formula, symmetry, case, functional, remark, result, expt.
α-ZrNBr, -, "+1.6% biaxial strain in (001), no Poisson relaxation", r2SCAN+D3(BJ), doubtful, direction-averaged hole mass m_h (harmonic mean) 0.695 m₀, -
ordered Ga0.4Al0.6Sb, Cm, -1.5% (001) biaxial strain, PBEsol+D3, -, direction-averaged hole mass m_h (harmonic mean) 0.105 m₀, -
Sn2PtS5Se, P3m1, -, PBE+D3(BJ), -, direction-averaged hole mass m_h (harmonic mean) 1.096 m₀, -
Pb2ZrGeO6, Amm2, Amm2 order with 50% unlike pairs, PBE+D3(BJ), -, direction-averaged hole mass m_h (harmonic mean) 0.535 m₀; relative energy vs. Pmm2 ordering 11.83 meV atom⁻¹, -
Na2PdC2, P-3m1, +2% (0001) biaxial strain, DFT-PBEsol, doubtful, direction-averaged hole mass m_h (harmonic mean) 0.729 m₀, -
Mg4GeSiO8, P3m1, +0.8% uniaxial strain along [0001], DFT (r2SCAN), -, direction-averaged hole mass m_h (harmonic mean) 3.991 m₀; elastic strain energy 0.611 meV atom⁻¹; axial stress under uniaxial loading (tensile positive) 2.574 GPa, -
moganite (SiO2), C2/c, -, mBJ, doubtful, direction-averaged hole mass m_h (harmonic mean) 3.889 m₀, -
Al3PAsSb, P3m1, at 8 GPa, PBE+D2, doubtful: the gap is so narrow that the bands may be inverted, direction-averaged hole mass m_h (harmonic mean) 0.263 m₀, -
Y3Sn6N11, P4bm, -, DFT-PBE, -, direction-averaged hole mass m_h (harmonic mean) 1.360 m₀, -
3R-MoS2, R3m, +1% biaxial strain in the (0001) plane, PBE+D3(BJ), -, direction-averaged hole mass m_h (harmonic mean) 0.635 m₀; elastic strain energy 2.758 meV atom⁻¹; mean in-plane stress σ_∥ (positive = tensile) 2.735 GPa, "unstrained MoS2 (2H, P63/mmc): hole mass = 0.8 m_e (in the basal plane, 20 K, ARPES)"
ordered Ga0.8Al0.2P, R3m, [11-20]–[1-100] shear strain: +2.25%, DFT-PBEsol, -, direction-averaged hole mass m_h (harmonic mean) 0.240 m₀; elastic strain energy 1.787 meV atom⁻¹; τ 1.262 GPa, -
Li2HgI4, I-4, -, MS2, -, direction-averaged hole mass m_h (harmonic mean) 0.766 m₀, -
InGa4AlN6, P3m1, -, MS2, -, direction-averaged hole mass m_h (harmonic mean) 0.593 m₀, -
ScCdInO4, Imma, uniaxial strain ∥ [100]: +3%, DFT (LDA), -, direction-averaged hole mass m_h (harmonic mean) 1.880 m₀, -
La2AsF2Cl, P4mm, -, rVV10, doubtful: the gap is so narrow that the bands may be inverted, direction-averaged hole mass m_h (harmonic mean) 0.315 m₀, -
4H-ZnS, P63mc, +1% (0001) biaxial strain, DFT (LDA), -, direction-averaged hole mass m_h (harmonic mean) 0.384 m₀; elastic strain energy 1.754 meV atom⁻¹; mean in-plane stress σ_∥ (positive = tensile) 1.669 GPa, unstrained ZnS (phase not stated): hole mass = 0.59 m_e
Sc2GeSiO7, Cm, lattice fixed to that of In2GeSiO7, DFT-PBE, doubtful, direction-averaged hole mass m_h (harmonic mean) 2.562 m₀, -
InAlO3, R32, "ε = +2.25% along [1-100], all other strain components zero", DFT-PBEsol, doubtful, direction-averaged hole mass m_h (harmonic mean) 1.676 m₀, -
hexagonal La2O2S, P-3m1, uniaxial strain ∥ [0001]: -1.2%, DFT-PBEsol, -, direction-averaged hole mass m_h (harmonic mean) 1.653 m₀; elastic strain energy 1.132 meV atom⁻¹; axial stress under uniaxial loading (tensile positive) -1.486 GPa, -
Zn2SnTe3, P3m1, -, DFT (r2SCAN), -, direction-averaged hole mass m_h (harmonic mean) 0.363 m₀, -
LiH2OCl, Cmcm, +0.75% (100) biaxial strain, DFT (r2SCAN), doubtful, direction-averaged hole mass m_h (harmonic mean) 1.674 m₀, -
Sc2AlN3, P-3m1, -, DFT (r2SCAN), -, direction-averaged hole mass m_h (harmonic mean) 0.433 m₀; shear modulus (VRH average) 158.9 GPa; E_VRH 386.9 GPa; C11 457.5 GPa; C12 129.3 GPa, -
BaFe2TiO6, R3, "+2% uniaxial strain along [0001], other dimensions held", SCAN, -, direction-averaged hole mass m_h (harmonic mean) 1.685 m₀; largest atomic spin magnetic moment 3.963 μ_B, -
TaNbO5, Pm, -, DFT-PBE, -, direction-averaged hole mass m_h (harmonic mean) 2.062 m₀, -
BiSbTe3, -, "two-dimensional crystal, biaxial strain ε_∥ = +1.5%", PBE+D3(BJ), -, direction-averaged hole mass m_h (harmonic mean) 0.641 m₀, -
Ta3VO10, Pm, +1.2% biaxial strain in the (001) plane, DFT (LDA), -, direction-averaged hole mass m_h (harmonic mean) 2.397 m₀; elastic strain energy 3.432 meV atom⁻¹; mean in-plane stress σ_∥ (positive = tensile) 3.433 GPa, -
InAl2P3, P3m1, -, PBE+D4, -, direction-averaged hole mass m_h (harmonic mean) 0.298 m₀, -
ordered PbZr0.5Ti0.5O3, Pmm2, -, PBE+U, doubtful, direction-averaged hole mass m_h (harmonic mean) 0.581 m₀, -
Hf2ZrGeSi2N8, C2, uniaxial strain ∥ [010]: +1%, vdW-DF-cx, doubtful, direction-averaged hole mass m_h (harmonic mean) 1.412 m₀, -
Sr2ZnTeO6, I4/m, -, DFT-PBEsol, doubtful, direction-averaged hole mass m_h (harmonic mean) 1.803 m₀, -
PbSnO2, P4mm, uniaxial strain ∥ [001]: +1%, PBE+D3(BJ), doubtful, direction-averaged hole mass m_h (harmonic mean) 2.145 m₀, -
InAl5P6, P31m, -, DFT-PBE, -, direction-averaged hole mass m_h (harmonic mean) 0.400 m₀; shear modulus (VRH average) 42.88 GPa; E_VRH 108.8 GPa; C11 141.1 GPa; C12 53.57 GPa, -